Simulation summary

Compound, Space group, Case, Theory, Cell volume per atom [Å³/atom], observed
HgIn2Se4, P-42m, -, HSE12, 29, HgIn2Se4 (I-4): volume = 28.00 Å³/atom (diffraction)
Sn2F3I, Cmcm, -, GGA-PBEsol, 22, volume = 22.97 Å³/atom (diffraction)
ZrTi2NbGe2, P4mm, -, r2SCAN meta-GGA, 17, -
VMoN2, Pnnm, -, r2SCAN meta-GGA, 9, -
FrAuSe, Cmcm, -, MS1, 43, -
Sr2PdAl2Ga, P-6m2, -, DFT-LDA, 24, -
Y2AlGaW2O12, P-3, -, PET-OMAD-S (machine-learned potential), 11, -
Ti3MoRu2, P4/mmm, -, PET-OMat-S (machine-learned potential), 15, -
LiScTe2, P3m1, -, PET-OMat-S (machine-learned potential), 29, -
rhombohedral Ni3C, -, -, r2SCAN meta-GGA, 10, -
Ti3Nb3Al2C4, P-3m1, -, optB88-vdW, 13, -
Na2AsPS4, P1, +2% uniaxial strain parallel to [001], DFT-LDA, 21, -
Ba2In3Sn, Cm, -, r2SCAN meta-GGA, 33, -
wurtzite MgSe, -, -, WC, 26, -
Ga2AsSb, Cm, +3% uniaxial strain parallel to [100], GGA-PBEsol, 26, -
CaSnO3, Cmcm, -, PET-OMat-S (machine-learned potential), 13, CaSnO3 (Pm-3m): volume = 10.97 Å³/atom (diffraction)
Sr2RuRhSi2, P-4m2, -, GGA-PBEsol, 22, -
Pt, Fm-3m, -, r2SCAN meta-GGA, 15, volume = 15.08 Å³/atom (diffraction)
Na2ZnSiSe4, I-4, -, PET-OMAD-S (machine-learned potential), 25, -
NiGe, P213, -, r2SCAN meta-GGA, 13, NiGe (Pnma): volume = 13.40 Å³/atom (diffraction)
Rh2ZnAl, Fm-3m, -1% uniaxial strain along [001], SOGGA11, 14, -
Ru2HfSi, P4/mmm, -, MS0, 14, -
RbKAlF5, Pmmm, -, SevenNet-0 (machine-learned potential), 18, -
TiMoCN, Pmm2, -, r2SCAN meta-GGA, 10, -